Calculated properties

| crystal | symmetry | system | measured | theory | remark | result |
|---|---|---|---|---|---|---|
| MgZnCl4 | C2/m | -0.8% biaxial strain in the (100) plane | - | PBE+D3(BJ) | - | unit-cell parameter a 11.97 Å; unit-cell edge length b 3.560 Å; c 6.161 Å; density 2.971 g/cm3; average nearest-neighbour interatomic distance 2.473 Å; minimum first-shell coordination distance d_min of Cl 2.469 Å |
| Ga2 Y1 | #191 | - | - | DFT (PBEsol) | - | bulk resistivity × MFP, basal plane 13.19 10⁻¹⁶ Ω m²; ρ0 × λ (∥ c) 17.23 10⁻¹⁶ Ω m²; Voigt-Reuss-Hill Poisson ratio ν_VRH 0.209; aggregate compressional wave velocity VP 5.047 km s⁻¹; shear sound speed (polycrystalline) 3.061 km s⁻¹; Debye temperature ΘD from the average sound velocity 369.8 K |
| Hf1 N3 Nb2 | #10 | - | - | DFT (r2SCAN) | - | minimum first-shell coordination distance d_min of Hf 2.183 Å; maximum first-shell Hf–neighbour separation r_max 2.243 Å |
| Mg2 S1 Se6 Si1 | - | atomically thin sheet | - | hybrid DFT (HSE06) | doubtful | E_vac − E_CBM 4.52 eV |
| La3MnBr3 | Pm-3m | no spin | - | DFT (PBE) | doubtful | energy difference ΔE with respect to the ferromagnetically initialised state 299.3 meV per Mn atom |
| LaBi | Fm-3m | - | - | revPBE | - | density of electronic states g(E) within roughly 0.2 eV on either side of the Fermi level 0.144 states/eV per atom |
| B1 N2 Sb1 | #189 | - | - | rev-vdW-DF2 | - | density 5.452 g/cm3; average nearest-neighbour interatomic distance 1.678 Å; unit-cell parameter a 5.437 Å; c 5.730 Å; average distance from the Sb site to its 3 nearest neighbors 2.167 Å |
| hexagonal close-packed Zn | - | - | band gap 0 eV (a metal, no gap) | DFT (PBE) | - | calculated bandgap energy 0.00 eV |
| ordered CdSe₀.₅Te₀.₅ | #8 | +1% biaxial strain in the (001) plane | - | DFT (PBEsol) | - | calculated smallest direct gap 0.329 eV |
| GaBNSb | P-6m2 | - | - | MACE-MPA-0 (machine-learned potential) | doubtful: it includes the strain energy of another functional's geometry | formation enthalpy 0.63 eV per atom |
| MnFe3Pt2Pd2 | Pmmm | - | - | r2SCAN+rVV10 | - | volume per atom 14.0 Å^3/atom |
| Br4 Cu1 In1 | #166 | - | - | DFT (PBEsol) | - | formation enthalpy -0.53 eV per atom |